First-principles data

Compound  Space group  System  Method  Remark  Result  experiment
Li₂NbO₆Ta  R-3, no. 148  -  vdW-DF-C09  -  lowest zone-center optical phonon frequency (negative if imaginary) -82.00 1/cm  -
Bi2O3  Fd-3m  -  r²SCAN+D3(BJ)  -  volume per atom 17.5 Å³ per atom  Bi2O3 (P-421c): volume 16.91 Å³/atom (diffraction)
PbSi  P6₃mc, no. 186  -  PBEsol  -  volume per atom 30.9 Å³ per atom  -
8H-carborundum  -  -1.6% uniaxial strain along [1-100]  PBE  -  average electron effective mass 0.38 m₀  unstrained SiC (α, P63mc): electron mass 0.6 m_e (averaged effective mass)
NaFeAs  P4/nmm  -  r2SCAN  doubtful  lowest zone-center optical phonon frequency (negative if imaginary) 142.7 1/cm  -
CdTe₂Zn  P-4m2, no. 115  +0.8% uniaxial strain along [001]  PBE  -  average Poisson strain -0.296 %  -
AlB₂Ga₃N₆  Cm, no. 8  -  LDA  doubtful  reciprocal of the direction-averaged inverse hole effective mass 0.720 m₀  -
NaAuO2  C2/m  -  r2SCAN  -  calculated bandgap 1.55 eV  -
Ge₉Si  Imm2, no. 44  -  PBEsol  -  volume per atom 22.7 Å³ per atom  -
CoNi₄Si₁₀  C2/m, no. 12  +0.5% biaxial strain in the (001) plane  MACE-MPA-0 (machine-learned potential)  -  energy difference ΔE with respect to the unstrained lattice 0.450 meV atom⁻¹; mean in-plane stress σ∥ (positive = tensile) 1.085 GPa  -
Hf₂S₆V  C2/m, no. 12  +3.6% biaxial strain in the (010) plane  LDA  -  mean density of states in a window of roughly ±0.2 eV centred on EF 0.478 states/eV per atom; spin polarization around the Fermi energy 89.75 %; largest single-site spin moment (m_max) 0.950 μB  -
S (elemental sulfur)  P3₁21, no. 152  -  LDA  -  bulk modulus B 24 GPa  S (orthorhombic, Fddd): bulk modulus 7.7 GPa
BrCl₂Cs₃  Immm, no. 71  -1.2% uniaxial strain along [100]  PET-MAD-S 1.6 (machine-learned potential)  -  volume per atom 44.5 Å³ per atom  -
Al3P2As  P3m1  -3.6% biaxial strain in the (0001) plane  PBEsol  -  lowest zone-center optical phonon frequency (negative if imaginary) 69.61 1/cm; orientationally averaged electronic relative permittivity εr,∞ 8.709  -
Co₂TiW  P4/mmm, no. 123  -  MACE-MPA-0 (machine-learned potential)  -  C44 112.6 GPa; ν (Hill average) 0.330; speed of sound (longitudinal, polycrystalline) 5.470 km s⁻¹; vt (polycrystal) 2.754 km s⁻¹; elastic Debye temperature θD 390.7 K  -
Al₆CoCu₄Ru  P2/m, no. 10  -  PBE  -  mean density of states in a window of roughly ±0.4 eV centred on EF 0.433 states/eV per atom  -